{"compound": "Hf3Si2", "space_group": "P4/mbm, tetragonal", "method": "r2SCAN", "ξ_0 (clean limit, r2SCAN) [nm]": 1186, "λ_L (clean limit, r2SCAN) [nm]": 66, "twice the first moment of the Eliashberg function α²F(ω) in r2SCAN [meV²]": 227, "ω_log (r2SCAN) [meV]": 17.7}
{"compound": "HgVAsO6", "space_group": "P3", "method": "r2SCAN+rVV10", "formation energy per atom [eV atom⁻¹]": -1.59}
{"compound": "Mg2NCl", "space_group": "R-3m", "method": "r2SCAN+rVV10", "net spin moment [Bohr magnetons per atom]": 0.00}
{"compound": "N3NaSn2", "space_group": "Cmc21, orthorhombic", "method": "r2SCAN+rVV10, averaged at 300 K", "mean hole effective mass m_h* [m₀]": 2.12}
{"compound": "Mg2Pd4PbSi", "space_group": "R-3m", "method": "r2SCAN", "mean atomic volume [Å3/atom]": 16.3}
{"compound": "KNa2BAs2", "space_group": "I4/mmm", "method": "r2SCAN+rVV10", "mean atomic volume [Å3/atom]": 27.4}
{"compound": "AlHg2Mg2", "space_group": "P3, trigonal", "method": "r2SCAN", "net spin moment [Bohr magnetons per atom]": 0.00}
{"compound": "AsSe3Y4", "space_group": "I4/mmm, tetragonal", "method": "r2SCAN", "ħω_p (r²SCAN) [eV]": 5.14, "electrical resistivity of a square nanowire 8 nm wide at room temperature (r2SCAN) [μΩ cm]": 33.6, "electrical resistivity due to phonon scattering at 77 K, calculated with Ziman's formula and the r2SCAN functional [μΩ cm]": 4.71, "temperature coefficient of the phonon-limited resistivity at room temperature in r2SCAN [% per K]": 0.35, "electron transport lifetime τ_tr at room temperature (Drude model, r2SCAN) [fs]": 7.0, "ratio of the largest to the smallest principal resistivity calculated with r2SCAN": 1.63}
{"compound": "YSc3Ge4", "space_group": "Pmm2", "method": "r2SCAN", "ρ_calc [g/cm³]": 5.33, "energy relative to competing phases [meV per atom]": 24, "E_coh per atom [eV atom⁻¹]": 4.86, "total density of states (TDOS) at E_F [per eV per atom]": 0.47}
{"compound": "Y2NbRu3", "space_group": "R-3m", "method": "r2SCAN", "remark": "the magnetic order is undecided", "net spin moment [Bohr magnetons per atom]": 0.14}
{"compound": "InTe", "space_group": "Fm-3m", "method": "anisotropic Eliashberg theory in PBEsol", "anisotropic Eliashberg T_c [K]": 1.7, "measured": "superconducting temperature = 3.51 K (by magnetisation, on a polycrystal)"}
{"compound": "B12Pa", "space_group": "Fm-3m, cubic", "method": "r2SCAN", "Fermi velocity (RMS average) [10⁵ m/s]": 4.47}